NbTaTi6Si8 (Pmm2) / PBEsol / cell volume per atom: 14.5 Å3/atom
In4PAs3 (Pm) / PET-OMAD-S (machine-learned potential) / cell volume per atom: 27.5 Å3/atom
Si3C (R3m), -2% uniaxial strain along [0001] / PET-OMAD-S (machine-learned potential) / cell volume per atom: 14.5 Å3/atom
Ti3NbCo12 (Cmmm) / TPSS / cell volume per atom: 11.3 Å3/atom
Ca2TiMnBi4 (P-4m2) / PET-OMat-S (machine-learned potential) / cell volume per atom: 27.9 Å3/atom
wurtzite gallium(III) phosphide (P6_3mc) / PBE+D3 / cell volume per atom: 20.9 Å3/atom [measured: GaP (F-43m): volume = 20.24 Å³/atom (diffraction)]
CoMg2 (P-3m1) / PBE / cell volume per atom: 17.1 Å3/atom
Nb4TaN5 (P-6m2), [0001] axis strained uniaxially by +1% / PBEsol / cell volume per atom: 10.7 Å3/atom
ScIn2AlO6 (Cm), +1% biaxial strain in the (010) plane / LDA / cell volume per atom: 11.6 Å3/atom
Ga2AlN2As (P3m1), [11-20] axis strained uniaxially by +1.2% / PBEsol / cell volume per atom: 14.2 Å3/atom
Ge3C (P3m1), +1.6% biaxial strain parallel to (0001) / GFN1-xTB (tight binding) / cell volume per atom: 19.0 Å3/atom
MgCd3Hg3Te7 (R3m), +2% biaxial strain in the (0001) plane / PET-OMat-S (machine-learned potential) / cell volume per atom: 37.3 Å3/atom